DFT results

[r²SCAN+D4] tetragonal gamma-lithium aluminium oxide: longitudinal sound speed = 8.12 km s⁻¹, transverse acoustic velocity = 4.52 km s⁻¹, Debye temperature = 685 K [measured: LiAlO2 (phase not stated): Debye temperature = 676 K (calorimetric, low-temperature heat capacity)]
[HSE] Ag2PdO2 (Immm), r2SCAN-optimized structure: calculated VBM–CBM gap = 1.12 eV
[r²SCANh] rocksalt cadmium monoxide: TO phonon frequency at Γ = 267 1/cm [measured: zone-centre TO phonon = 270 cm⁻¹ (cubic)]
[HSE06+D3] rock-salt TaC (Fm-3m): second-order elastic constant C33 = 878 GPa, second-order elastic constant C44 = 210 GPa, second-order elastic constant C66 = 210 GPa [measured: C44 = 153 GPa (B1, single crystal, ultrasonics)]
[revPBE+D3] cubic Laves phase GdIr2: length of lattice vector a = 7.499 Å [measured: a = 7.55 Å (diffraction)]
[r²SCAN+D4] P2Se5 (diphosphorus pentaselenide) (P2_1/c): length of lattice vector a = 6.979 Å, lattice parameter b = 20.546 Å, c = 5.814 Å, lattice parameter β = 113.95 degrees
[GGA-PBEsol] BaV6O11 (P63/mmc) (remark: in the listed cell's axes, as a mean over any domains of the calculated P6_3mc structure): second-order elastic constant C11 = 364 GPa, second-order elastic constant C12 = 161 GPa, second-order elastic constant C13 = 134 GPa, second-order elastic constant C33 = 243 GPa, second-order elastic constant C44 = 94.2 GPa, second-order elastic constant C66 = 102 GPa
[HSE] FeOCl (iron(III) oxychloride) (Pmmn): length of lattice vector a = 3.312 Å, lattice parameter b = 3.776 Å, c = 8.853 Å [measured: a = 3.302, b = 3.78, c = 7.917 Å (diffraction, on the paper's own axes)]
[BLYP] hexagonal rhenium diboride (P6_3/mmc): heat of formation = -0.35 eV per atom
[HSEsol] zincblende copper monofluoride: atomic volume = 13.6 A^3/atom
[PET-MAD (a learned potential that was trained on r²SCAN), at its own relaxed structure and not DFT's] TlCl (Pm-3m): atomic volume = 28.2 A^3/atom [measured: volume = 29.68 Å³/atom (diffraction)]
[LAK] H-phase Ti2CS: shear modulus (isotropic average) = 138 GPa, orientation-averaged Young's modulus = 332 GPa, Poisson's ratio of a randomly oriented polycrystal = 0.197, second-order elastic constant C11 = 343 GPa, second-order elastic constant C12 = 95.8 GPa, second-order elastic constant C13 = 98.4 GPa [measured: shear modulus = 125 GPa (hexagonal 211 MAX phase, ceramic, 300 K, ultrasonic echo-pulse), Young's modulus = 290 GPa (211 MAX phase), Poisson's ratio = 0.16 (211 MAX phase)]
[r²SCAN+D3] cubic MnV2O4 (remark: D3 may have made this false): bulk modulus = 181 GPa
[HSE06, corrected for spin-orbit coupling] Sr2SnS3F2 (Pnma): heat of formation = -2.30 eV per atom
[r²SCAN] K3Nb2AsSe11 (Cc): atomic volume = 28.9 A^3/atom [measured: volume = 27.76 Å³/atom (diffraction)]
[r²SCAN0] CsSmGeSe4 (P2_12_12_1), based on the r²SCAN-rVV10 crystal structure (remark: 4f levels left out): calculated smallest direct gap = 3.54 eV [measured: band gap = 2.2 eV]
[r²SCANh] claudetite (arsenious oxide) (P2_1/c), based on the r²SCAN-rVV10 crystal structure: calculated smallest direct gap = 5.12 eV [measured: band gap = 4.0 eV (monoclinic)]
[GGA-PBEsol] VAu2 (Cmcm): heat of formation = -0.04 eV per atom
[r²SCAN+rVV10] pyrite-type MnSe2 (Pa-3): crystal cohesive energy = 3.59 eV per atom
[revPBE+D3] Ce3Pd3Bi4 (I-43d): length of lattice vector a = 9.859 Å [measured: a = 10.058 Å (cubic Y3Sb4Au3 type, XRD)]
[vdW-DF3-opt2] Th2S3 (dithorium trisulfide) (Pnma): magnetization M = 0.00 Bohr magnetons per atom
[AM05] TaMn2 (P6_3/mmc): length of lattice vector a = 4.741 Å, c = 7.783 Å [measured: a = 4.858, c = 7.956 Å (MgZn2 type (C14))]
[vdW-DF3-opt2] scheelite-type BaWO4 (I41/a): bulk modulus = 64 GPa [measured: bulk modulus = 57 GPa (scheelite, powder x-ray diffraction under pressure)]
[r²SCAN+rVV10, corrected for spin-orbit coupling] PbVO3Cl (Pnma): calculated smallest direct gap = 2.37 eV [measured: band gap = 2.25 eV (powder, diffuse reflectance)]